| Compound | Symmetry | Case | Functional | Remark | Result | experimental value |
|---|---|---|---|---|---|---|
| Bi2Ca2SrBaO | I4mm | - | BLYP | - | second-order elastic constant C13 17.73 GPa; second-order elastic constant C33 38.02 GPa; second-order elastic constant C44 19.18 GPa; VRH Poisson's ratio 0.217; longitudinal sound velocity vl (polycrystalline) 3.343 km/s; speed of sound (shear waves, polycrystal) 2.010 km/s | - |
| Au4Pt2Ba | I4/mmm | - | DFT (PBEsol) | - | room-temperature resistivity 20.9 uOhm cm | - |
| AlAuHf | F-43m | - | rev-vdW-DF2 | - | lowest zone-center optical phonon frequency (negative if imaginary) 160.3 1/cm | - |
| AgSr6N | C2/m | - | hybrid DFT (HSE06) | - | computed bandgap energy 0.00 eV | - |
| rocksalt scandium monoselenide | - | (001)-plane biaxial strain: +2% | MACE-MPA-0 (machine-learned potential) | without LO-TO splitting | ω_max(Γ) 197 1/cm | - |
| Al2Pt4TiSc | P4/mmm | - | DFT (PBEsol) | - | E_f -1.04 eV atom⁻¹ | - |
| BiNa2OF5 | I4mm | - | SevenNet-0 (machine-learned potential) | - | E_f -1.97 eV atom⁻¹ | - |
| AuY2Ge | Amm2 | - | DFT (r2SCAN) | without LO-TO splitting | ω_max(Γ) 179 1/cm | - |
| SrRuO3 (SRO) | I4/mcm | +1% [001] uniaxial strain | AM05 | - | magnetic moment 0.32 Bohr magnetons per atom | unstrained SrRuO3 (orthorhombic distorted perovskite (GdFeO3 type), Pnma): saturation moment per atom = 0.28 μB (high-field magnetization) |
| AuPdAgMg | Pmmm | - | DFT-LDA | - | D(E) averaged from about 0.2 eV below to about 0.2 eV above EF 0.194 states/eV per atom; average Fermi velocity 8.887 10⁵ m/s | - |
| Bi3AlS6 | R3m | - | r2SCAN+D3(BJ) | - | computed min. direct gap 1.341 eV | - |
| CdTlNaTe2 | C2/m | - | DFT (r2SCAN) | - | E_f -0.67 eV atom⁻¹ | - |
| GaIn5N6 | C222 | - | DFT (PBEsol) | - | lowest zone-center optical phonon frequency (negative if imaginary) 103.7 1/cm; average lattice thermal conductivity at 300 K 62.60 W/m-K; Tr(κL)/3 at 300 K with zero isotopic mass variance 63.46 W/m-K | - |
| BTaO4 | F-43m | - | MACE-MPA-0 (machine-learned potential) | - | bulk modulus K 114 GPa | - |
| Li2TiF6 (lithium hexafluorotitanate) | P-31m | [0001], [1-100] shear strain component = +3.38% | r2SCAN+D3(BJ) | - | computed bandgap energy 5.22 eV | - |
| In6CdZn2Y3 | C2/m | - | DFT (r2SCAN) | - | lowest zone-center optical phonon frequency (negative if imaginary) 44.16 1/cm | - |
| TaScB4 | P6/mmm | - | OFR2 | - | average volume per atom 9.4 A^3/atom | - |
| Pt2HfSe6 | P-3m1 | at p = 8 GPa | MGGAC | - | D(E) averaged from about 0.2 eV below to about 0.2 eV above EF 0.103 states/eV per atom | - |
| Ga2In2Te5Se | Cm | - | PET-OMat-S+D3(BJ) (machine-learned potential) | - | E_f -0.28 eV atom⁻¹ | - |
| ordered CaS0.5Se0.5 | R-3m | (0001)-plane biaxial strain: -0.75% | rSCAN | - | average volume per atom 24.3 A^3/atom | - |
| BaVNiSb2 | I-4m2 | - | DFT (r2SCAN) | - | lattice parameter a 4.310 Å; lattice parameter c 13.71 Å; ρ_calc 6.397 g/cm^3; mean nearest-neighbour (NN) spacing 2.812 Å; mean interatomic distance between barium and its 20 nearest neighbouring atoms 3.930 Å | - |
| Al3RhTi2 | P3m1 | - | PET-OMat-S (machine-learned potential) | - | G_VRH 17.86 GPa; Hill-averaged Young's modulus 50.86 GPa; second-order elastic constant C11 131.8 GPa; second-order elastic constant C12 113.2 GPa; second-order elastic constant C13 71.34 GPa; second-order elastic constant C33 229.5 GPa | - |
| Sr2CaPbTe4 | P2/m | +1% uniaxial strain along [001] | GW (G0W0 from r2SCAN) | - | computed bandgap energy 2.98 eV | - |
| TiAg3NaS4 | P-43m | - | PET-OMat-S (machine-learned potential) | - | longitudinal sound velocity vl (polycrystalline) 3.579 km/s; speed of sound (shear waves, polycrystal) 1.762 km/s; θD^el 202.4 K | - |